* NbRu2Ge (space group Fm-3m): rev-vdW-DF2 mean atomic volume 15.0 Å³/atom
* Cs3Rb2AgSb2 (space group R-3m): DFT-PBEsol Debye temperature from elastic wave velocities 116.6 K
* Rb2LiInF6 (space group Fm-3m): DFT-PBEsol wavenumber of the lowest-lying optical phonon at the Brillouin zone centre (negative if imaginary) 87.00 cm^-1, average high-frequency dielectric constant 2.321, direction-averaged n(0) 1.523, Δn (ne − no) 0.000
* LiCd2GaSe4 (space group I-4): DFT-PBEsol E_form -0.72 eV per atom
* CdZn3Hg2S5Se (space group Cm), +3.6% biaxial strain in the (001) plane: DFT (r2SCAN) (remark: without LO-TO splitting) ω_max(Γ) 305 cm^-1
* PdCu4Sb (space group F-43m), at 8 GPa: DFT-PBEsol wavenumber of the lowest-lying optical phonon at the Brillouin zone centre (negative if imaginary) 44.69 cm^-1
* K2SCl6 (space group C2/m): PET-MAD-S 1.6 (machine-learned potential) E_form -1.20 eV per atom
* ordered Cs0.75Rb0.25O (space group C2): DFT (LDA) mean atomic volume 23.3 Å³/atom
* TiGeO4 (space group Cmmm), at 10 GPa: PET-OMat-S (machine-learned potential) lattice thermal conductivity at 300 K, averaged over x, y and z 23.03 W m⁻¹ K⁻¹, average κL at 300 K (isotopically pure) 23.52 W m⁻¹ K⁻¹
* Rb4Pd2Se3S (space group Cm): DFT-PBEsol E_form -0.90 eV per atom
* B2 CoGa (space group Pm-3m): DFT-PBEsol (remark: without LO-TO splitting) ω_max(Γ) 246 cm^-1
* VFe3 (space group I4/mmm): DFT (r2SCAN) (remark: doubtful) mean atomic volume 12.2 Å³/atom
* Nb3Mo3RuIr (space group Pmm2): hybrid DFT (HSE06) theoretical electronic band gap 0.00 eV
* Ti2AgCuAl2 (space group P-6m2): MACE-MPA-0 (machine-learned potential) wavenumber of the lowest-lying optical phonon at the Brillouin zone centre (negative if imaginary) 69.80 cm^-1
* rocksaline MgMoN2, -1.5% biaxial strain in the (10-10) plane: AM05 mean atomic volume 9.4 Å³/atom [measured: unstrained MgMoN2 (P63/mmc): volume = 9.68 Å³/atom (298 K, diffraction)]
* ZnScSe2 (space group P4/mmm): DFT (r2SCAN) E_form -1.20 eV per atom
* Co2HfSi2 (space group I4/mmm), -3% biaxial strain in the (100) plane: PET-MAD-S 1.6 (machine-learned potential) strain energy per atom 26.50 meV/atom, mean in-plane normal stress in the tension-positive convention -11.41 GPa
* BaMgTe2 (space group R3m): PBEsol+D3(BJ) (remark: without LO-TO splitting) ω_max(Γ) 243 cm^-1
* CdSiP2 (space group I-42d), at 2 GPa: GW (G₀W₀@HSE06) theoretical electronic band gap 2.00 eV [measured: CdSiP2 (I-42d) at ambient pressure: band gap = 2.1 eV (single crystal)]
* Hg4ZnS5 (space group I-4m2), -0.5% uniaxial strain along [100]: vdW-DF-cx (remark: doubtful: the gap is so narrow that the bands may be crossed or inverted) theoretical electronic band gap 0.04 eV
* V2WB6 (space group R-3m): DFT (r2SCAN) mean atomic volume 8.1 Å³/atom
* Ge2BiInTe5 (space group Cm): DFT (r2SCAN) wavenumber of the lowest-lying optical phonon at the Brillouin zone centre (negative if imaginary) -57.12 cm^-1
* K2YSbTe4 (space group P2/m): DFT-PBEsol me* 0.20 m_0
* TiNb2WP4 (space group Pmm2): DFT (r2SCAN) (remark: doubtful) electrical resistivity at 300 K 47.2 micro-ohm cm